PBEsol run on MgMn3Te4 in P-4m2 finished: a = 4.390 angstrom, c lattice constant = 12.47 angstrom, density = 4.833 g/cm3, average nearest-neighbour interatomic distance = 2.678 angstrom
r²SCAN+rVV10 run on tungsten tin sulfide (WSn₄S₁₀) in P3̄m1, No. 164 finished: density of states N(E) averaged over approximately EF ± 0.4 eV = 0.158 states/eV per atom
BKS (force field) run on silica in Pna2₁, No. 33, +1.6% strain along the [001] axis, no transverse cell relaxation (remark: doubtful: it relaxed to a cell whose proportions differ from the given one's by over 8%; without LO-TO splitting) finished: highest optical phonon frequency at Γ = 1254 cm⁻¹ [measured: unstrained SiO2 (P42/mnm): highest zone-centre phonon = 966.2 cm⁻¹ (Raman)]
PBEsol run on RbAu in Pm-3m finished: a = 4.025 angstrom, density = 7.190 g/cm3, average nearest-neighbour interatomic distance = 3.486 angstrom, shortest Rb–X distance (X in the first shell) = 3.486 angstrom, longest Rb bond length in the first coordination shell = 3.486 angstrom [measured: a = 4.107 Å (diffraction), density = 6.78 g/cm³ (CsCl type)]
r2SCAN run on platinum titanium silicide (Pt₆TiSi₂) in P6̄, No. 174, under an applied pressure of 9 GPa finished: calculated band-gap energy = 0.00 eV
r²SCAN+rVV10 run on B6O in R-3m, -0.8% uniaxial strain along [1-100] (remark: doubtful) finished: mh* (harmonic average over directions) = 0.513 m_0
MACE-MPA-0 (machine-learned potential) run on thorium gallium hydride (Th₂GaH₄) in I4/mcm, No. 140 finished: Hill-averaged shear modulus GH = 56.18 GPa, VRH Young's modulus = 141.8 GPa, c11 = 167.0 GPa, c12 = 59.89 GPa, c13 = 59.69 GPa, c33 = 202.4 GPa
PBE run on Ta3VO10 in Pm, +1.6% biaxial strain in the (001) plane (remark: doubtful) finished: me* = 3.15 m_0
LAK run on IrRh intermetallic in Pmmm, No. 47, uniaxially strained by -1% along [001] finished: density of states N(E) averaged over approximately EF ± 0.2 eV = 1.065 states/eV per atom
vdW-DF run on LaAgCu in P-6m2 finished: volume = 24.4 Å³ per atom
PBEsol run on VW intermetallic in Cmmm, No. 65 finished: volume = 14.4 Å³ per atom
PBE run on S₂MoO₉ in P4/mmm, No. 123 finished: volume = 11.7 Å³ per atom
r2SCAN run on ruthenium nickel germanide (RuNiGe₂) in P2₁, No. 4, +0.5% (010) biaxial strain (remark: doubtful: it includes the strain energy of another functional's geometry) finished: strain energy Es = 2.493 meV per atom
r2SCAN run on Na4AuFeO5 in Cmcm finished: magnetic moment per atom = 0.00 μ_B/atom
WC run on tungsten iron nickel boride (W₄FeNiB₄) in C2/m, No. 12 (remark: doubtful: it includes the strain energy of another functional's geometry) finished: heat of formation = -0.48 eV/atom
BLYP run on barium titanium tin oxide (Ba₂TiSnO₆) in P4/mmm, No. 123 finished: volume = 14.5 Å³ per atom
LDA run on Sn9Si7 in Cmm2, -0.8% biaxial strain in the (001) plane finished: density of states N(E) averaged over approximately EF ± 0.4 eV = 0.090 states/eV per atom
PBE run on NbMoRuCo in Pmmm, -2.4% biaxial strain in the (001) plane finished: a = 3.628 angstrom, lattice constant b = 3.827 angstrom, c lattice constant = 4.092 angstrom, density = 10.20 g/cm3, average nearest-neighbour interatomic distance = 2.637 angstrom, shortest Co–X distance (X in the first shell) = 2.637 angstrom
B3PW91 run on zinc blende cadmium telluride in F4̄3m, No. 216 finished: calculated smallest direct gap = 1.847 eV [measured: band gap = 1.45 eV (bulk)]
PBE run on Zr₂V₁₂GaPb₁₁ intermetallic in P6̄m2, No. 187 finished: a = 5.544 angstrom, c lattice constant = 18.86 angstrom
PBE+D3(BJ) run on tantalum tungsten molybdenum selenide (TaW₂MoSe₈) in Pmm2, No. 25, +1% (010) biaxial strain (remark: doubtful) finished: density of states N(E) averaged over approximately EF ± 0.4 eV = 0.255 states/eV per atom
r2SCAN run on tungsten chromium oxide (WCrO₆) in P4/mmm, No. 123, -1% (001) biaxial strain finished: magnetic moment per atom = 0.02 μ_B/atom
PBEsol run on Cd5Ga3 in Pmmm, +1% biaxial strain in the (010) plane finished: a = 3.010 angstrom, lattice constant b = 4.121 angstrom, c lattice constant = 13.12 angstrom, density = 7.869 g/cm3, average nearest-neighbour interatomic distance = 3.003 angstrom, shortest Ga–X distance (X in the first shell) = 2.995 angstrom
PW91 run on cobalt in Fm3̄m, No. 225 finished: magnetic moment per atom = 1.66 μ_B/atom [measured: saturation moment per atom = 1.7 μB (fcc, approximate value)]
PBE run on gallium aluminum phosphide (Ga₂AlP₃) in P3m1, No. 156, +0.5% (112̄0) biaxial strain finished: a = 3.905 angstrom, c lattice constant = 9.581 angstrom, density = 3.417 g/cm3, average nearest-neighbour interatomic distance = 2.386 angstrom, shortest Ga–X distance (X in the first shell) = 2.387 angstrom, longest Ga bond length in the first coordination shell = 2.399 angstrom
MEAM (force field) run on Y₃Pd₄ intermetallic in R3̄, No. 148, +4.5% strain along the [0001] axis, no transverse cell relaxation finished: strain energy Es = 23.78 meV per atom, uniaxial stress (+ tensile, − compressive) = 7.866 GPa
PET-OMat-S+D3(BJ) (machine-learned potential) run on Be₃B₂O₆ in P4₂/mnm, No. 136, uniaxially strained by -3% along [100] finished: volume = 6.9 Å³ per atom
r2SCAN run on ordered ZnS₀.₂₅Se₀.₇₅ in P1, No. 1, Cm ordering, 42% unlike pairs finished: volume = 21.9 Å³ per atom
SevenNet-0 (machine-learned potential) run on Ca2TiNbO6 in P4/mmm (remark: without LO-TO splitting) finished: highest optical phonon frequency at Γ = 717 cm⁻¹
GFN1-xTB (tight binding) run on bismuth telluride in R3̄m, No. 166, -1% (0001) biaxial strain finished: strain energy Es = 0.797 meV per atom, average in-plane stress (σxx + σyy)/2 (tensile > 0) = -0.428 GPa
SevenNet-0 (machine-learned potential) run on Fe₅Ni₃ intermetallic in C222, No. 21, +2% biaxial strain in (001), no Poisson relaxation finished: strain energy Es = 8.476 meV per atom, average in-plane stress (σxx + σyy)/2 (tensile > 0) = 5.831 GPa
LDA run on niobium molybdenum nitride (NbMoN₂) in Pmm2, No. 25 (remark: doubtful: it includes the strain energy of another functional's geometry) finished: heat of formation = -1.18 eV/atom